{"formula": "Hf2Zr7", "sg": "P-62m", "case": "(10-10) surface, 7.5 Å film", "xc": "PBEsol", "surface energy per unit area [J m⁻²]": 1.87}
{"formula": "Fe₂Ir(1 0 0) surface", "sg": "#12", "case": "16.7 Å thick film", "xc": "HSE06", "remark": "doubtful: it includes the strain energy of another functional's geometry", "surface energy per unit area [J m⁻²]": 2.61}
{"formula": "La2Rh2Bi", "case": "(100) film, about 8 Å thick (on the ordered crystal's own axes)", "xc": "HSE06", "DOS within ~0.2 eV of EF [states/eV per atom]": 0.252}
{"formula": "SrLaCuSe₃(0 1 0) surface", "sg": "#11", "case": "4.1 Å thick film", "xc": "HISS+SOC", "electron affinity χ [eV]": 2.75}
{"formula": "Sc₂AsS(11-20) surface", "sg": "#166", "case": "9.3 Å thick film", "xc": "CHGNet 0.3.0 (machine-learned potential)", "surface energy per unit area [J m⁻²]": 0.53}
{"formula": "HfGe2", "sg": "Cmcm", "case": "(100) surface, 7.6 Å film", "xc": "r²SCAN", "surface energy per unit area [J m⁻²]": 1.67}
{"formula": "Ba₂ZrTiO₆", "sg": "#99", "case": "V_Ba×, 30-atom host supercell", "xc": "PBEsol", "remark": "doubtful: it relaxed to a cell whose proportions differ from the given one's by over 8%", "net spin magnetisation per cell [μ_B]": 1.468, "highest spin moment of any atom [μ_B]": 0.118}
{"formula": "Cd₂SSe", "sg": "#2", "case": "Cl_S (site 1 of 2), 1-in-9 replacement", "xc": "r²SCAN", "remark": "doubtful", "ΔE_sub [eV]": -0.79}
{"formula": "SrAuP", "sg": "#36", "xc": "SevenNet-l3i5 (machine-learned potential)", "modulus of rigidity (Hill average) [GPa]": 18.18, "Young's modulus (Voigt–Reuss–Hill average) [GPa]": 46.75, "isotropic Poisson ratio (VRH)": 0.286, "polycrystalline longitudinal sound velocity [km s⁻¹]": 2.941, "vt (polycrystal) [km s⁻¹]": 1.611, "elastic Debye temperature θD [K]": 183.1}
{"formula": "Zr₂Ni₂GaSb", "sg": "#122", "xc": "PBEsol", "heat of formation [eV atom⁻¹]": -0.76}
{"formula": "Hf₆TeS", "sg": "#23", "xc": "r²SCAN", "volume per atom [Å^3/atom]": 20.5}
{"formula": "MgLa₂Zn₄In₃", "sg": "#21", "case": "Ge_In (4-fold site), 1-in-9 replacement", "xc": "HSE06", "ΔE_sub [eV]": 0.09}
{"formula": "YSc₂Al₆(10-10) surface", "sg": "#191", "case": "13.4 Å thick film", "xc": "LDA", "calculated VBM–CBM gap [eV]": 0.00}
{"formula": "AuCNS", "sg": "C2/c", "xc": "HSE06", "calculated VBM–CBM gap [eV]": 3.86}
{"formula": "La2Ir5Ni5", "sg": "Pmmm", "xc": "SevenNet-l3i5 (machine-learned potential)", "bulk modulus B0 [GPa]": 187}
{"formula": "IrWO₅", "sg": "#38", "xc": "r2SCAN+D3(BJ)", "DOS within ~0.4 eV of EF [states/eV per atom]": 0.251}
{"formula": "CaNiIn2", "sg": "Cmcm", "case": "(001) surface, 11.3 Å film", "xc": "HSE06", "calculated VBM–CBM gap [eV]": 0.00}
{"formula": "Ca3Ir2Si4", "sg": "C2/m", "xc": "LDA", "DOS within ~0.4 eV of EF [states/eV per atom]": 0.416}
{"formula": "orthorhombic YPdAl", "case": "Alᵢ×, pure-element reservoirs, 24-atom supercell", "xc": "PET-OMAD-S (machine-learned potential)", "E_f [eV]": 2.15}
{"formula": "Pd2CuSn4", "sg": "R-3m", "case": "(10-11) surface, 3.7 Å film", "xc": "r²SCAN", "surface energy per unit area [J m⁻²]": 0.70}
{"formula": "zinc tantalate", "sg": "#12", "xc": "PBEsol", "volume per atom [Å^3/atom]": 12.2, "experiment": "ZnTa2O6 (Pbcn): volume = 11.32 Å³/atom (diffraction)"}
{"formula": "CdHg₂Zn₂S₅", "sg": "#160", "case": "In_Cd, 1-in-4 replacement", "xc": "r²SCAN", "calculated largest energy gap near the Fermi level [eV]": 0.467, "calculated energy of the lowest unoccupied state relative to the highest occupied state [eV]": 0.000}
{"formula": "Y₅ScN₆(0 1 0) surface", "sg": "#12", "case": "5.1 Å thick film", "xc": "HISS", "calculated direct gap Eg,dir [eV]": 0.621}
{"formula": "Al₂PBi", "sg": "#122", "xc": "HSE06", "modulus of rigidity (Hill average) [GPa]": 37.51, "Young's modulus (Voigt–Reuss–Hill average) [GPa]": 94.43, "C11 [GPa]": 100.4, "C12 [GPa]": 46.49, "C13 [GPa]": 48.93, "C33 [GPa]": 97.86}